Computed values

| formula | symmetry | case | functional | computed direct gap E$_g$,dir [eV] | expt. |
|---|---|---|---|---|---|
| HfO$_4$Si | Cmmm, No. 65 | - | HSE06@PBE | 3.781 | - |
| antiperovskite Ca$_3$OSn | Pm$\bar{3}$m, No. 221 | shear strain of +2.4% between the [001] and [110] directions | HSEsol | 0.337 | - |
| 1T-HfSe2 | P-3m1 | +1.5% biaxial strain in the (0001) plane, other dimensions held | GW (G0W0 from LDA) | 1.937 | unstrained HfSe2 (1T, P-3m1): smallest direct gap 2.02 eV (reflectivity) |
| GaN$_7$Sc$_4$Y$_2$ | R3m, No. 160 | using the Y$_2$Sc$_4$InN$_7$ cell parameters | DFT-PBE | 1.001 | - |
| Sr2TiSnO6 | I4/m | - | HSE03 | 4.173 | - |
| 24R-SiC | R3m | at 1.5 GPa | DFT (LDA) | 2.776 | SiC (cubic, F-43m) at ambient pressure: smallest direct gap 6.0 eV (300 K) |
| alpha-HNaO | Cmcm, No. 63 | - | HSE06@PBE | 4.577 | - |
| ScCu2GaO4 | P-3m1 | +3% biaxial strain in the (0001) plane | DFT-HSE06 | 3.041 | - |
| Al$_4$AsP$_2$Sb | Amm2, No. 38 | - | DFT-PBEsol | 0.512 | - |
| Y2HfO5 | Cmcm | - | DFT-PBE | 4.455 | - |
| wurtzite SiGe | P63mc | at 2 GPa | DFT (LDA) | 0.482 | - |
| InGaAlP3 | P3m1 | -0.75% uniaxial strain along [1-100] | GW (G0W0 from PBE) | 1.629 | - |
| MgO$_4$Se | Cmcm, No. 63 | - | HSE06@PBE | 5.157 | - |
| Hf$_2$SSe$_3$ | - | two-dimensional (2D) nanosheet | PBE0@PBE | 2.079 | - |
| AlBN$_2$ | P$\bar{6}$m2, No. 187 | - | DFT-HSE06 | 3.596 | - |
| HfS$_2$ | - | two-dimensional (2D) nanosheet | DFT-HSE06 | 3.013 | - |